Task: estimate the DFT (r2SCAN) result for BaSr3Sc2Ga2O10 in P-62c.
Answer: average volume per atom 15.6 Å^3/atom

Task: estimate the DFT (r2SCAN) result for diiridium phosphide in Fm-3m.
Answer: average volume per atom 14.2 Å^3/atom
When it is measured, the volume is 14.19 Å³/atom (diffraction).

Task: estimate the DFT (r2SCAN) result for Sc3ZnB4 in P-6m2.
Answer: average volume per atom 12.5 Å^3/atom

Q: What does DFT (r2SCAN) give for YAlSe in P4/nmm?
A: The average volume per atom is 23.7 Å^3/atom.